Computed values

compound & symmetry & case & method & remark & V/N [Å^3/atom] & observed \\
\hline
BaTa$_{2}$O$_{6}$ & Pbam, no. 55 & - & PET-OMat-S+D3(BJ) (machine-learned potential) & - & 14.0 & - \\
LuWO$_{4}$ & P2/c, no. 13 & at a pressure of 5 GPa & r2SCAN & - & 11.4 & - \\
CoCu$_{2}$ & P$\bar{6}$2m, no. 189 & - & EAM (force field) & - & 11.9 & - \\
PbCd$_{4}$SeTe$_{4}$ & I4/mmm, no. 139 & - & r2SCAN & - & 28.4 & - \\
L12 Fe3Pt & Pm-3m & +3% biaxial strain in the (111) plane & HSE06 & - & 13.6 & unstrained Fe3Pt (Pm-3m): volume = 14.49 Å³/atom (diffraction) \\
Zn$_{2}$GeSiSb$_{2}$As$_{2}$ & C2, no. 5 & - & LDA & - & 24.0 & - \\
Sr$_{2}$CdSb$_{2}$ & Cmc2$_{1}$, no. 36 & ε_[001] = -0.5%, uniaxial & HSE06 & - & 34.0 & - \\
BaZnSi & P63/mmc & - & r2SCAN & - & 26.9 & volume = 26.90 Å³/atom (diffraction) \\
Sc$_{2}$Y$_{3}$AlN$_{6}$ & Cmmm, no. 65 & - & PET-OMAD-S (machine-learned potential) & - & 12.4 & - \\
Na2MgZrSe4 & P2/m & - & r2SCAN & - & 23.1 & - \\
Sr$_{4}$IrRu & P4/mmm, no. 123 & - & HSE06 & - & 31.6 & - \\
Al3As2Sb & Imm2 & +4.5% biaxial strain in the (010) plane & PBEsol & - & 26.6 & - \\
c-BN & - & ε_[111] = +1.2%, uniaxial & CHGNet 0.3.0 (machine-learned potential) & - & 6.0 & unstrained BN (F-43m): volume = 5.91 Å³/atom (diffraction) \\
PNO2F6 & Cmmm & at 1.5 GPa & r²SCAN+D3(BJ) & - & 10.9 & - \\
AgPdCuSn & I$\bar{4}$m2, no. 119 & - & HSEsol & - & 15.8 & - \\
CaBi$_{2}$TiO$_{6}$ & R3, no. 146 & - & r2SCAN & - & 14.1 & - \\
Ag$_{2}$Zn$_{2}$AlGaSe$_{6}$ & P1, no. 1 & - & r2SCAN & - & 24.1 & - \\
SnPbGe$_{2}$Te$_{6}$ & P312, no. 149 & (0001)-plane biaxial strain: +0.5% & r²SCAN+rVV10 & - & 33.6 & - \\
chalcopyrite ZnSnN2 & I-42d & - & PBEsol & - & 13.4 & - \\
trigonal Se & P3121 & - & LDA & doubtful: it relaxed to a cell whose proportions differ from the given one's by over 8% & 22.8 & volume = 27.10 Å³/atom (diffraction) \\
CsBe$_{4}$As$_{3}$ & P4/mmm, no. 123 & - & PET-OMAD-S (machine-learned potential) & - & 18.1 & - \\
SrHfPd$_{2}$ & P4/mmm, no. 123 & - & HSEsol & - & 21.3 & - \\
CdZn$_{3}$SeTe$_{3}$ & Amm2, no. 38 & - & HSE03 & - & 29.0 & - \\
Ni$_{2}$C & I4/mcm, no. 140 & at a pressure of 8 GPa & r²SCAN-L & - & 8.5 & - \\
CdHg$_{2}$S$_{2}$Se & Cmc2$_{1}$, no. 36 & - & Stillinger-Weber (force field) & - & 26.0 & - \\
Fe$_{2}$RuAl$_{3}$ & P4/mmm, no. 123 & - & SevenNet-l3i5 (machine-learned potential) & - & 12.3 & - \\
ScHfNbO$_{6}$ & P$\bar{3}$1c, no. 163 & - & r2SCAN & - & 12.1 & - \\
ZnHfO$_{3}$ & R$\bar{3}$, no. 148 & - & PBEsol & - & 11.4 & - \\
AgGa$_{2}$AsTe$_{2}$ & I$\bar{4}$m2, no. 119 & - & HSE06 & - & 28.0 & - \\
CsRbAl$_{2}$S$_{4}$ & C2, no. 5 & - & r²SCAN+D4 & - & 29.4 & - \\
La$_{4}$Pd$_{3}$PtBi$_{4}$ & P$\bar{4}$3m, no. 215 & - & PET-OMat-S (machine-learned potential) & - & 28.2 & - \\
K$_{4}$SiGeSb$_{4}$ & I222, no. 23 & - & PBEsol & - & 35.7 & - \\